Calculated properties

Compound  Space group  System  Functional  Remark  Computed lowest direct band-gap energy E<sub>dir</sub> [eV]  expt.
cubic AlP  -  (001) in-plane biaxial strain of -1%  PBE0  -  4.985  unstrained AlP (zincblende, F-43m): smallest direct gap 3.62 eV (300 K, excitonic gap, photoluminescence)
antifluorite Li<sub>2</sub>O  -  -  r²SCAN  -  6.102  -
trigonal SrAlSiH  P3m1  (0001) in-plane biaxial strain of -0.75%  GW (G0W0@PBE)  -  1.703  -
hexagonal La2O3  P-3m1  at 4 GPa  LDA  -  3.793  La2O3 (C-form, Ia-3): optical gap 5.6 eV (film, onset of strong absorption, UV absorption edge)
B1 RbI  -  -  GW (G0W0@PBE)  -  5.962  band gap 6.1 eV (rocksalt)
GaAs  -  +0.75% [110]/[001] shear strain  PBE+D3(BJ)  -  0.385  unstrained GaAs (F-43m): band gap 1.43 eV (bulk)
Si  -  -  r²SCAN+rVV10  -  2.751  smallest direct gap 3.4 eV (diamond, approximate)
tetragonal InAl<sub>2</sub>NAs<sub>2</sub>  I-4m2  (001) in-plane biaxial strain of +2%  HSE  -  0.608  -
rhombohedral InGaN<sub>2</sub>  R3m  +1% uniaxial deformation along [0001]  GW (G0W0@PBE)  -  0.765  In0.5Ga0.5N (alloy, wurtzite, P63mc): band gap 1.75 eV (film, 295 K, optical absorption)
B2NAs  P-4m2  +2% biaxial strain in the (001) plane, other dimensions held  optB86b-vdW  doubtful: the gap is so narrow that the bands may be crossed or inverted  0.018  -
tetragonal KTcS<sub>4</sub>  I4<sub>1</sub>/a  -  GGA-PBEsol  -  0.544  -
rutile-type SiO<sub>2</sub>  -  -  GW (G0W0@PBE)  -  8.168  optical gap 8.75 eV (single crystal, 290 K, optical absorption threshold)
tetragonal GaBAs<sub>2</sub>  P-4m2  (001) in-plane biaxial strain of +2%  RPBE  -  0.671  -
tetragonal BPS<sub>4</sub>  I-4  -  BLYP  -  2.241  BPS4 (alloy, Ibam): band gap 3.3 eV (UV-vis-NIR spectroscopy)
AlSb  F-43m  +1.5% uniaxial strain along [110]  HSE  -  2.240  unstrained AlSb (zincblende, F-43m): smallest direct gap 2.22 eV (298 K, electroreflectance)
anatase TiO2  I41/amd  -  HSE03  -  3.724  smallest direct gap 3.98 eV (anatase, experiment quoted from earlier work)